Calculated properties

* GeSi7C2 in Imm2, no. 44: GFN1-xTB (tight binding) density of states within about 0.2 eV of the Fermi level 0.064 states/eV per atom
* intermetallic Mn2Ir4TlAl in P4/mmm, no. 123: PBEsol+DMFT (remark: not the ground state) largest lasting moment of a d shell in the paramagnet 3.722 μB, largest instantaneous moment of a d shell 3.856 μB
* BaSrAu3Al4As in Pmm2: HSE06 density of states within about 0.2 eV of the Fermi level 0.392 states/eV per atom
* V4Se7S in P3m1, spins ferromagnetic: MS-PBEl (remark: doubtful: it includes the strain energy of another functional's geometry) energy of formation -0.70 eV/atom
* intermetallic TiNi2Ga in P4/mmm, no. 123: HSEsol bulk modulus 177 GPa
* titanium molybdenum selenide Ti3MoSe8 in P-3m1, no. 164: rev-vdW-DF2 density of states within about 0.4 eV of the Fermi level 0.450 states/eV per atom
* SbAl2B2As5 in R3m, no. 160: r2SCAN volume 20.6 Å³/atom
* Hf4VC2N3 in I4mm, no. 107: SevenNet-l3i5 (machine-learned potential) shear modulus (Hill average) 104.2 GPa, Young's modulus (Hill average) 271.6 GPa, elastic constant C11 465.7 GPa, elastic constant C12 208.5 GPa, elastic constant C13 153.7 GPa, elastic constant C33 243.7 GPa
* Ti2Cu3 in I4/mmm, +1% biaxial strain in the (001) plane: WC density of states within about 0.2 eV of the Fermi level 0.948 states/eV per atom, spin polarisation near the Fermi level -0.83 %, largest spin moment on one atom 0.227 μB
* aluminum tin oxide Al2Sn2O7 in C2/c, no. 15, lattice fixed to that of Al2Ge2O7: PBEsol mean electron mass 0.32 m_e
* V2Sn3S6Se4 in P3m1, no. 156: HSE06 net moment 0.13 μB/atom
* C4H21NO6 in P21/m, at 1 GPa: rVV10 lowest optical phonon at the zone centre (negative if imaginary) 44.44 cm⁻¹
* wurtzite-stannite Cu2HgGeS4 in Pmn2_1, no. 31, 8 GPa: HSE06 volume 18.4 Å³/atom; vs measured: Cu2HgGeS4 (I-42m) at ambient pressure: volume 19.84 Å³/atom (diffraction)
* WNiP in P-62m, -1.2% uniaxial strain along [0001]: r2SCAN density of states within about 0.2 eV of the Fermi level 0.668 states/eV per atom, energy relative to the unstrained cell 1.126 meV/atom, uniaxial stress, positive in tension -2.530 GPa
* Fe6PtGe in P4/mmm: v2-sregTM net moment 1.81 μB/atom
* Ti4PbSiN2 in P2/m, no. 10: r2SCAN volume 13.9 Å³/atom